We ran PBE+D3(BJ) on 1T-HfSe2 (space group P-3m1) (-0.8% uniaxial strain along [11-20]) (remark: without LO-TO splitting) and found that its maximum zone-center phonon frequency (no LO-TO splitting) is 221 cm⁻¹.

When CuCo3 (space group #139) (ε_biax = +0.8% in the (110) plane) is calculated with PBEsol, the length of lattice vector a is 3.507 angstrom, the c lattice constant is 7.047 angstrom, the density is 9.208 g/cm³, the average nearest-neighbor distance ⟨d_NN⟩ is 2.462 angstrom, the minimum distance from Co to its nearest neighbors is 2.462 angstrom and the maximum first-shell bond length around cobalt is 2.498 angstrom.

Experimentally, unstrained LaCl3 (P63/m) has an optical gap of 6.53 eV (10 K, luminescence excitation spectrum). When hexagonal lanthanum(III) chloride (space group #176) (under biaxial strain of -2.4% in the (0001) plane, other dimensions fixed) is calculated with LDA, the calculated bandgap is 4.01 eV.

We ran SevenNet-0 (machine-learned potential) on BaSnO2 (space group R3m) (remark: without LO-TO splitting) and found that its maximum zone-center phonon frequency (no LO-TO splitting) is 441 cm⁻¹.

When Cs2LiLaCl6 (CLLC) (space group #123) is calculated with TPSS, the calculated bandgap is 3.74 eV.

We ran AM05 on Zn2SeS (space group #156) (P3m1 site ordering, fraction of unlike pairs = 12%) (remark: doubtful: it includes the strain energy of another functional's geometry) and found that its energy difference ΔE with respect to the P3m1 arrangement having 25% dissimilar-atom pairs is -0.201 meV per atom.

When AlCuTi2 (space group #47) is calculated with revPBE (remark: doubtful: it includes the strain energy of another functional's geometry), the formation energy is -0.23 eV/atom.

Experimentally, SrRuO3 (Pnma) at ambient pressure has a volume of 12.08 Å³/atom (diffraction). When cubic SRO (at a pressure of 5 GPa) is calculated with SevenNet-l3i5 (machine-learned potential), the V/N is 12.3 Å^3/atom.

We ran PBE on MnEuO2 (space group #166) (remark: not the ground state; doubtful) and found that its density of states within about 0.2 eV of the Fermi energy is 0.903 states/eV per atom and its spin polarization P close to the Fermi level is 63.88 %.

When GaAl3O6 (space group #146) is calculated with PBEsol, the CBM effective mass is 0.36 mₑ.

When TaNb3P4 (space group R-3m) is calculated with PBEsol, the density of states within about 0.2 eV of the Fermi energy is 0.713 states/eV per atom, the polycrystalline shear modulus in the Voigt-Reuss-Hill approximation is 87.28 GPa, the Hill Young's modulus E_H is 226.7 GPa, the c11 is 299.7 GPa, the c12 is 105.2 GPa and the c13 is 156.5 GPa.

When 2H-niobium diselenide (under biaxial strain of +1% in the (0001) plane, other dimensions fixed) is calculated with optB88-vdW, the density of states within about 0.2 eV of the Fermi energy is 0.949 states/eV per atom.

When Au8Ca3 (space group #229) is calculated with PBEsol, the formation energy is -0.50 eV/atom.

We ran PBEsol on ZnMgO2 (space group #156) (at a pressure of 6 GPa) and found that its ε(0) is 7.1.

When TlCuO2 (space group #166) (at the lattice parameters of NaTlO2) is calculated with PBE, the magnetic moment is 0.02 μ_B/atom.

When ZrAl2BaO6 (space group #11) (at a pressure of 3 GPa) is calculated with PBEsol, the maximum first-shell bond length around oxygen is 1.869 angstrom and the (V − V_0)/V_0 is -3.716 %.

When AlMoCo2 (space group #225) is calculated with LAK, the density of states within about 0.2 eV of the Fermi energy is 0.536 states/eV per atom, the mean Fermi velocity ⟨v_F⟩ is 3.021 10⁵ m/s, the spin polarization P close to the Fermi level is 97.43 % and the highest spin magnetic moment among all atomic sites is 1.402 μ_B.

When FeNi3 (space group #166) (ε_biax = +1.5% in the (0001) plane) is calculated with PBEsol, the length of lattice vector a is 2.495 angstrom, the c lattice constant is 24.00 angstrom, the density is 8.933 g/cm³, the average nearest-neighbor distance ⟨d_NN⟩ is 2.463 angstrom, the minimum distance from Fe to its nearest neighbors is 2.463 angstrom and the maximum first-shell bond length around iron is 2.495 angstrom.

We ran PET-OMat-S (machine-learned potential) on RuGe (space group #221) (+2.4% axial strain along [001] at fixed cross-section) and found that its lowest optical-branch frequency at the BZ center (negative for an imaginary mode) is 141.7 cm⁻¹.

When unstrained Pb2FeTaO6 (alloy, R3m) is measured, the ordered moment is 3.08 μB (for Fe, 10 K, neutron powder diffraction). We ran PBEsol on Pb2FeTaO6 (space group P4/mmm) (+2.4% biaxial strain in the (001) plane) (remark: not the ground state) and found that its density of states within about 0.2 eV of the Fermi energy is 0.336 states/eV per atom, its spin polarization P close to the Fermi level is -53.16 %, its highest spin magnetic moment among all atomic sites is 2.779 μ_B, its E_strain is 12.92 meV per atom and its average in-plane stress (σ_xx + σ_yy)/2 (tensile > 0) is 6.733 GPa.

We ran PBE0@PBE on AlGaN2 (space group #31) (ε_biax = +1.5% in the (100) plane) and found that its calculated bandgap is 4.63 eV.

We ran SevenNet-0 (machine-learned potential) on Ni2PtMn3Sb3 (space group #156) (ε_biax = -2% in the (0001) plane) and found that its V/N is 18.1 Å^3/atom.

We ran PBE on Zn2CdMgO4 (space group #38) (under biaxial strain of +2.4% in the (001) plane, other dimensions fixed) and found that its average nearest-neighbor distance ⟨d_NN⟩ is 2.044 angstrom, its minimum distance from O to its nearest neighbors is 2.013 angstrom and its maximum first-shell bond length around oxygen is 2.280 angstrom.

We ran PBE on MoWC2 (space group #25) (remark: doubtful: it includes the strain energy of another functional's geometry) and found that its formation energy is -0.20 eV/atom.

When HgCdTe2 (space group #156) (ε_[11-20] = +0.5%, uniaxial) is calculated with PET-OMAD-S (machine-learned potential), the E_strain is 0.081 meV per atom and the uniaxial normal stress (compression negative) is 0.160 GPa.

In experiments on Li3P (P63/mmc), the volume is 14.63 Å³/atom (167 K, diffraction). When hexagonal lithium phosphide (space group #194) is calculated with PBEsol, the V/N is 14.3 Å^3/atom.

We ran PBE on PbCaHfSnO6 (space group F-43m) and found that its formation energy is -2.35 eV/atom.

When OsNbLi2O6 (space group #146) is calculated with PBEsol (remark: doubtful: it includes the strain energy of another functional's geometry), the formation energy is -1.99 eV/atom.

When Mo2SSe3 (space group P-3m1) is calculated with PBE (remark: doubtful: it includes the strain energy of another functional's geometry), the formation energy is -0.70 eV/atom.

When TcOsO6 (space group #123) is calculated with PBEsol, the V/N is 13.0 Å^3/atom.

We ran PBEsol on Ti3NbCo12 (space group Cmmm) and found that its formation energy is -0.28 eV/atom.

Experiment gives unstrained CuBaF4 (Cmc21) a volume of 14.46 Å³/atom (diffraction). When CuBaF4 (space group #36) (ε_[100] = +2%, uniaxial) is calculated with PET-OMat-S (machine-learned potential), the V/N is 15.2 Å^3/atom.